Computed values

rhombohedral HfZrSe4 (R-3m) (at a pressure of 6 GPa) was studied in LDA (VWN), where its calculated E_gap equals 0.00 eV. Experiment gives SiC (R3m) a volume of 10.35 Å³/atom (diffraction). Within GGA-PBEsol, tetragonal silicon carbide (SiC) (I-4m2) is found to have a volume per atom of 10.5 Å³ per atom. defect chalcopyrite zinc indium selenide (biaxially strained by +2% in the (001) plane) was studied in GGA-PBEsol (remark: doubtful: the pseudopotential, basis or grid may have caused an error), where its ΔE vs. the undeformed cell equals 4.456 meV/atom. monoclinic Bi4PO4I (C2/m) (biaxially strained by +2% in the (010) plane) was studied in SevenNet-l3i5 (machine-learned potential), where its volume per atom equals 21.0 Å³ per atom. Within LDA+SOC, monoclinic B3AlP2As2 (Cm) is found to have a calculated E_gap of 0.00 eV. Within GGA-PBE, orthorhombic NbIrGe (Pnma) (biaxially strained by +0.75% in the (001) plane) is found to have a near-Fermi-level density of states (DOS, window half-width ≈ 0.4 eV) of 0.495 states/eV per atom, a ΔE vs. the undeformed cell of 1.821 meV/atom and an average in-plane normal stress (+ tensile, − compressive) of 2.604 GPa. Within GGA-PBEsol, NaLiCr2F8 (Immm) (+0.8% biaxial strain in the (100) plane) is found to have a volume per atom of 12.0 Å³ per atom. rhombohedral GeSi4 (R3m) (+1% uniaxial deformation along [0001]) was studied in GGA-PBEsol, where its volume per atom equals 20.7 Å³ per atom. SnIn (Fd-3m) was studied in r²SCAN (remark: doubtful: the k-mesh, or the interpolation on it, may be too coarse), where its near-Fermi-level density of states (DOS, window half-width ≈ 0.4 eV) equals 0.437 states/eV per atom. Within GGA-PBE, tetragonal TiTaNb5N7 (I4mm) (at a pressure of 8 GPa) is found to have a near-Fermi-level density of states (DOS, window half-width ≈ 0.4 eV) of 0.436 states/eV per atom. KBH8O7 (P-1) was studied in PBE+D3(BJ), where its mass density equals 1.762 g/cm^3, its mean nearest-neighbor separation equals 1.169 Å, its a equals 6.897 Å, its length of lattice vector b equals 7.194 Å, its lattice constant c equals 7.557 Å and its average distance from the K site to its first coordination shell equals 2.786 Å. orthorhombic FeCo7 (Cmm2) (uniaxial strain ∥ [010]: +2%, transverse dimensions constant) was studied in EAM (force field), where its ΔE vs. the undeformed cell equals 4.655 meV/atom and its stress along the uniaxial loading direction (positive for tension) equals 6.501 GPa.